DFT results

LDA (VWN) predicts that Au4CeSi2 (Cmmm, No. 65) has a largest local magnetic moment (spin contribution) of 0.685 μ_B. PBEsol predicts that PbS2O5 (P2_1/c, No. 14) (+3% biaxial strain in the (001) plane) has an a-axis length of 4.609 Å, a unit-cell edge length b of 9.539 Å, a c of 12.03 Å, a volumetric mass density of 4.673 g/cc, an average nearest-neighbor distance ⟨dNN⟩ of 1.651 Å and a shortest Pb–neighbor distance in the first coordination shell of 2.474 Å. PBE gives TiNbHf2O8 (P-42m, No. 111) (+0.8% uniaxial strain along [001]) a largest local magnetic moment (spin contribution) of 0.730 μ_B, an E(ε) − E(0) of 0.716 meV atom⁻¹ and a uniaxial tensile stress (negative in compression) of 2.998 GPa. PET-MAD-S 1.6 (machine-learned potential) gives AlLaPAs (Pmm2, No. 25) a minimum optical phonon frequency ω_min at the Γ point (imaginary modes negative) of -44.53 1/cm. PBE predicts that Hf3P4 (I-43d) has a D(E) averaged from about 0.4 eV below to about 0.4 eV above EF of 0.178 states/eV per atom. MACE-MPA-0 (machine-learned potential) predicts that Ruddlesden-Popper barium orthoplumbate (I4/mmm, No. 139) has a V/N of 18.4 A^3/atom. Experimentally, Ba2PbO4 (I4/mmm) has a volume of 17.44 Å³/atom (diffraction). LDA gives InGe (F-43m) a V/N of 27.4 A^3/atom. PET-MAD-S 1.6 (machine-learned potential) predicts that Sc4YN5 (I4/m, No. 87) (remark: without LO-TO splitting) has a highest phonon wavenumber at q = 0 (without LO–TO splitting) of 567 1/cm. PBE gives ordered In0.6Ga0.4P0.8As0.2 (R3m, No. 160) (-1.5% uniaxial strain along [0001]) a directionally averaged hole effective mass (harmonic mean) of 0.167 m₀, an E(ε) − E(0) of 2.035 meV atom⁻¹ and a uniaxial tensile stress (negative in compression) of -1.706 GPa. RPBE gives VTiO4 (Cmmm, No. 65) (-2% uniaxial strain along [010]) a total magnetic moment per atom of 0.17 μB/atom. PET-OMAD-S (machine-learned potential) predicts that NiAs-type molybdenum mononitride has a minimum optical phonon frequency ω_min at the Γ point (imaginary modes negative) of 175.4 1/cm. PBE gives calcium monosilicide (CaSi) (Fm-3m, No. 225) a D(E) averaged from about 0.2 eV below to about 0.2 eV above EF of 1.954 states/eV per atom, an average electron speed at the Fermi level of 3.009 10⁵ m/s and a structural energy difference relative to the Cmcm form of 757.0 meV atom⁻¹. PBEsol predicts that ordered W0.5Mo0.5 (Pmmm, No. 47) has a first-shell W bond distance (max.) of 2.724 Å. PBE predicts that hexagonal zinc telluride (P6_3mc, No. 186) (+1% biaxial strain in the (0001) plane) has a lattice strain perpendicular to the (0001) planes of -0.501 %. MEAM (force field) predicts that Ni6FeCo (Cmmm, No. 65) has a shear modulus (VRH average) of 90.38 GPa and a Hill-averaged Young's modulus of 234.0 GPa. PBE predicts that ordered SrZr0.5Hf0.5O3 (I4/m, No. 87) has a minimum optical phonon frequency ω_min at the Γ point (imaginary modes negative) of -82.50 1/cm. SevenNet-l3i5+D3(BJ) (machine-learned potential) gives ordered InP0.5As0.5 (P-4m2, No. 115) a minimum optical phonon frequency ω_min at the Γ point (imaginary modes negative) of 59.81 1/cm. PBE0@PBE gives magnesium sulfide (MgS) (P6_3mc, No. 186) a calculated lowest direct band-gap energy E_dir of 5.199 eV. PBEsol predicts that GaScAs2O8 (P-4, No. 81) (remark: without LO-TO splitting) has a highest phonon wavenumber at q = 0 (without LO–TO splitting) of 935 1/cm. PBEsol predicts that CuCo (Cmmm, No. 65) (at 20 GPa) has a V/N of 10.1 A^3/atom. PBE gives B20 manganese monosilicide (+0.5% biaxial strain in the (001) plane) a D(E) averaged from about 0.2 eV below to about 0.2 eV above EF of 0.614 states/eV per atom, a spin polarisation of the electronic states near the Fermi level of -49.81 % and a largest local magnetic moment (spin contribution) of 1.019 μ_B. As measured, unstrained MnSi (cubic B20, P213) has an ordered moment of 0.4 μB (for Mn, helimagnetic ordered state). PBE predicts that ordered Ni2Ge0.5Si0.5 (C2/m, No. 12) (remark: doubtful: it includes the strain energy of another functional's geometry) has a heat of formation of -0.26 eV/atom. HSE06@PBE predicts that GeBi3SbTe7 (P3m1, No. 156) (+1.5% biaxial strain in the (0001) plane) (remark: doubtful: the step to a band edge, which was taken from another method's bands, may not hold here) has a calculated bandgap of 0.44 eV. PBEsol predicts that tin monosulfide (SnS) (Pnma, No. 62) (+1% uniaxial strain along [001]) (remark: without LO-TO splitting) has a highest phonon wavenumber at q = 0 (without LO–TO splitting) of 275 1/cm.